Computed values

Hf3SiO8 (P-43m, cubic)
functional: G0W0@r2SCAN
calculated Eg^dir (G0W0, no excitonic effects): 6.65 eV

V8O (P4_2/mnm, tetragonal)
functional: r²SCAN
net magnetization: 0.0 μB per atom

Tc12Fe17 (I-43m)
functional: r²SCAN
maximum local magnetic moment: 3.40 μB
saturation magnetic polarisation Js: 1.03 T
absolute DOS spin polarization at EF: 29 %
energy advantage of parallel spin alignment over the best alternative arrangement: -16 meV per magnetic atom

Hg2Cd2ZnTe5 (I-4m2, tetragonal)
functional: r²SCAN
mean atomic volume: 34 A^3/atom

Ag2InAlSe2S2 (C2, monoclinic)
functional: strained cells' levels (r2SCAN, without spin-orbit coupling)
electron DP constant: 4.5 eV

RbZnPO4 (P21), (20-1) surface
functional: r²SCAN
surface formation energy: 0.5 J m⁻²

TlSnSe3 (P-1)
functional: r2SCAN+rVV10
formation energy: -0.4 eV/atom

Rh2ZrSi (Cmcm, orthorhombic)
functional: PBEsol
intrinsic (phonon-limited) resistivity along the easy transport direction at 300 K: 25.57 uOhm cm
electrical resistivity anisotropy ratio (max/min): 2.15
electron-phonon resistivity at 77 K in the Ziman approximation: 6.48 uOhm cm
relative temperature coefficient of the electron-phonon resistivity, d(ln ρ)/dT, at 300 K: 0.360 % per K
Drude scattering time τ at 300 K: 10.0 fs
plasma frequency (PBEsol): 3.60 eV

Ti3ON (R3c, rhombohedral)
functional: linear response in PBEsol
λ: 0.60

CaCo2Mn2O8 (Imm2, orthorhombic)
functional: r2SCAN+U
remark: the magnetic order is undecided
maximum local magnetic moment: 2.70 μB
saturation magnetic polarisation Js: 0.49 T
energy advantage of parallel spin alignment over the best alternative arrangement: 1 meV per magnetic atom

La5Sn3 (P6_3/mcm, hexagonal)
functional: r2SCAN+rVV10
crystal density: 6.37 g/cc
formation energy with respect to competing phases: -2 meV per atom
E_coh per atom: 4.78 eV/atom
density of states at the Fermi energy: 0.56 per eV per atom

ZnAl2GeN4 (I-42m, tetragonal)
functional: derived from AMSET without the carriers' screening of phonons (r2SCAN's bands fitted to HSE06's, with spin-orbit coupling), and from the phonons' Boltzmann equation (r2SCAN)
dimensionless figure of merit at 900 K, optimised over electron concentration, with the phonon thermal conductivity scaled from 300 K: 0.0216

NaPrTe2 (Fd-3m)
functional: r2SCAN+rVV10
mean atomic volume: 33 A^3/atom
experiment: volume 33.19 Å³/atom (diffraction)

Hf4RhHg (P4/mmm), (103) surface
functional: r²SCAN
WF: 4.2 eV

LaNi5Ge2 (Immm, orthorhombic)
functional: r²SCAN
net magnetization: 0.0 μB per atom

CdZn2S3 (Cc)
functional: HSE06
net magnetization: 0.0 μB per atom

YCuSb2 (P4/nmm, tetragonal), (103)-oriented surface
functional: r²SCAN
WF: 4.3 eV

Cu3SiTe4 (I-42m, tetragonal)
functional: r²SCAN
crystal density: 5.91 g/cc
formation energy with respect to competing phases: -9 meV per atom
E_coh per atom: 3.31 eV/atom
density of states at the Fermi energy: 0.49 per eV per atom

Y2Ni (Pnma, orthorhombic), (112)-oriented surface, ISPIN = 1
functional: r²SCAN
WF: 3.3 eV

Ruddlesden–Popper Sr4V3O10
functional: r2SCAN+U
shear modulus μ: 93 GPa
Young modulus: 234 GPa

awaruite (FeNi3), (110)-oriented surface
functional: r²SCAN
surface formation energy: 2.6 J m⁻²

Cs2LiIr(CN)6 (Fm-3m, cubic)
functional: DD-r2SCANH with spin-orbit coupling
smallest vertical gap relative to the band gap Eg, both from DD-r2SCANH: 0.39 eV

GaPSe2S2 (P222, orthorhombic), (013)-oriented surface
functional: r²SCAN
remark: may be polar
surface formation energy: 0.2 J m⁻²

CaZrV2O8 (I-4m2)
functional: r²SCAN
ε∞: 4.39
wavenumber of the lowest optical phonon at the Γ point: 88 cm^-1
wavenumber of the highest vibrational mode at the Brillouin zone center with TO–LO splitting: 979 cm^-1
average polar-mode frequency ⟨ω⟩: 230 cm^-1

ordered In0.75Ga0.25N (Cm, monoclinic)
functional: r2SCAN, of the electrons alone, at long wavelengths
n_max − n_min: 0.048
optical index n: 2.866

Ag2SnTeSe2 (Cmc2_1, orthorhombic)
functional: r2SCAN+rVV10
crystal density: 5.88 g/cc
formation energy with respect to competing phases: 61 meV per atom
E_coh per atom: 3.15 eV/atom

PdTeCl2 (P-1, triclinic), scheme: MBD-FI, parts: layers
functional: the tool for HSE06 with many-body dispersion
HSE06 interlayer binding energy without van der Waals correction: -3.6 meV/Å^2

CaPbTe2 (I41/amd)
functional: r2SCAN+rVV10
mean atomic volume: 33 A^3/atom

MgZn2Se3 (Cc, monoclinic)
functional: strained cells' levels (r2SCAN, without spin-orbit coupling)
deformation potential E_def of the valence band: 1.8 eV

NdB (Cmcm, orthorhombic)
functional: r²SCAN
mean atomic volume: 21 A^3/atom

Bi2FeO6 (C2/c, monoclinic)
functional: r²SCAN
maximum local magnetic moment: 1.25 μB
saturation magnetic polarisation Js: 0.00 T
energy advantage of parallel spin alignment over the best alternative arrangement: -15 meV per magnetic atom

YCoSn (Pnma)
functional: r²SCAN
shear modulus μ: 51 GPa
Young modulus: 125 GPa